When Mn7TaO12 in Im-3 is calculated with DFT-r2SCAN (remark: the magnetic order is undecided), the largest atom-resolved magnetic moment is 4.00 μB, the saturation magnetization is 0.00 T, the abs((N_↑ − N_↓)/(N_↑ + N_↓)) at E_F is 100 % and the energy change from FM to the most stable non-FM ordering is -25 meV per magnetic atom.
When Cu₃CdMn₄O₁₂ (copper cadmium manganese oxide) in Im-3 is calculated with DFT-PBE, the largest atom-resolved magnetic moment is 2.26 μB, the saturation magnetization is 0.55 T and the energy change from FM to the most stable non-FM ordering is 23 meV per magnetic atom.
When AcTiO₃ (actinium titanium oxide) in Pm-3m is calculated with DFT-r2SCAN, the largest atom-resolved magnetic moment is 0.33 μB, the saturation magnetization is 0.00 T, the abs((N_↑ − N_↓)/(N_↑ + N_↓)) at E_F is 0.0 % and the energy change from FM to the most stable non-FM ordering is -8 meV per magnetic atom.
We ran r2SCAN+U on Ba2La2Co4O11 in Pmmm and found that its largest atom-resolved magnetic moment is 2.86 μB, its saturation magnetization is 0.00 T and its energy change from FM to the most stable non-FM ordering is -140 meV per magnetic atom.
When CuSeO₃ in P4/nmm is calculated with r2SCAN+rVV10, the largest atom-resolved magnetic moment is 0.41 μB, the saturation magnetization is 0.00 T, the abs((N_↑ − N_↓)/(N_↑ + N_↓)) at E_F is 0.0 % and the energy change from FM to the most stable non-FM ordering is -33.9 meV per magnetic atom. In the lab, CuSeO3 (Pnma) shows a saturation moment per atom of 0.14 μB (powder, magnetometry). In the lab, CuSeO3 (monoclinic, P21/c) shows an ordered moment of 0.46 μB (for Cu, 1.5 K, neutron diffraction).
When LiFeRuI₆ (lithium iron ruthenium iodide) in P312 is calculated with DFT-r2SCAN, the largest atom-resolved magnetic moment is 3.80 μB and the saturation magnetization is 0.00 T.
When Fe₂TeO₆ in P2₁ is calculated with r2SCAN+rVV10, the largest atom-resolved magnetic moment is 3.78 μB, the saturation magnetization is 0.00 T and the energy change from FM to the most stable non-FM ordering is -204 meV per magnetic atom. Experimentally, Fe2TeO6 (tetragonal, P42/mnm) has an ordered moment of 4.2 μB (for Fe, neutron diffraction).
When ordered Hf₀.₅Zr₀.₅Co₂ in F-43m is calculated with DFT-PBE, the largest atom-resolved magnetic moment is 0.59 μB, the saturation magnetization is 0.27 T, the abs((N_↑ − N_↓)/(N_↑ + N_↓)) at E_F is 36 % and the energy change from FM to the most stable non-FM ordering is 3 meV per magnetic atom.
We ran DFT-r2SCAN on YMnPd intermetallic in C2/m and found that its largest atom-resolved magnetic moment is 4.12 μB, its saturation magnetization is 0.00 T, its abs((N_↑ − N_↓)/(N_↑ + N_↓)) at E_F is 0.0 % and its energy change from FM to the most stable non-FM ordering is -12 meV per magnetic atom.
We ran DFT-r2SCAN on RbFeO₄(CO)₂ in P-42₁m (remark: the magnetic order is undecided) and found that its largest atom-resolved magnetic moment is 0.67 μB, its saturation magnetization is 0.06 T and its energy change from FM to the most stable non-FM ordering is -3 meV per magnetic atom.
We ran DFT-r2SCAN on CoMnSi2N4 in C2 and found that its largest atom-resolved magnetic moment is 3.74 μB, its saturation magnetization is 0.00 T and its energy change from FM to the most stable non-FM ordering is -292 meV per magnetic atom.
We ran DFT-r2SCAN on YCd₂ intermetallic in P4/mmm and found that its largest atom-resolved magnetic moment is 0.18 μB, its saturation magnetization is 0.02 T, its abs((N_↑ − N_↓)/(N_↑ + N_↓)) at E_F is 1 % and its energy change from FM to the most stable non-FM ordering is 0.0 meV per magnetic atom.